Simulation summary

| formula | symmetry | functional | mean atomic volume [Å^3/atom] | measured |
|---|---|---|---|---|
| lanthanum copper oxysulfide (LaCuOS) | P4/nmm | r²SCAN | 17.0 | volume 17.00 Å³/atom (diffraction) |
| U3Si | I4/mcm | MACE-MPA-0 (a learned potential that was trained on PBE), at its own relaxed structure and not DFT's | 18.9 | volume 19.77 Å³/atom (diffraction) |
| BaZnOS | Cmcm | r2SCANh | 19.5 | volume 19.47 Å³/atom (240 K, diffraction) |
| spinel germanium nitride | - | PBE+D3 | 10.1 | - |
| potassium triniobate (KNb₃O₈) | Cmcm | HSE06+D3 | 14.7 | volume 14.91 Å³/atom (diffraction) |
| europium(II) tungstate (EuWO₄) | I4₁/a | PBE+U | 14.2 | - |
| cesium chromate (Cs₂CrO₄) | Pnma | rev-vdW-DF2 | 21.0 | volume 20.71 Å³/atom (diffraction) |
| CsCl-type IrY | - | LDA | 18.9 | volume 19.65 Å³/atom (diffraction) |
| Pt₂Pr | Fd3̄m | PBE+D3 | 19.4 | volume 19.09 Å³/atom (diffraction) |
| chalcopyrite zinc silicon phosphide | I4̄2d | PBE0 | 19.1 | - |
| magnesium sulfide (MgS) | F4̄3m | vdW-DF3-opt2 | 22.7 | MgS (Fm-3m): volume 17.61 Å³/atom (diffraction) |
| cadmium thiogallate (CdGa₂S₄) | - | r2SCAN0 | 22.7 | volume 22.37 Å³/atom (diffraction) |